DFT results

| Crystal | Symmetry | System | Theory | Result | expt. |
|---|---|---|---|---|---|
| TaNbN | P-3m1 | - | r²SCAN | out-of-plane (c-axis) ρλ product 8.300 10⁻¹⁶ Ω m² | - |
| KNO2 (potassium nitrite) | No. 44 | - | r²SCAN | volume 18.4 Å3/atom | KNO2 (Cm): volume 18.41 Å³/atom (diffraction) |
| LiAg3I4 | No. 121 | +3% biaxial strain in the (001) plane | GGA-PBEsol | εs 6.5 | - |
| Mg3Cd3Se5Te | No. 156 | - | GGA-PBEsol | volume 28.1 Å3/atom | - |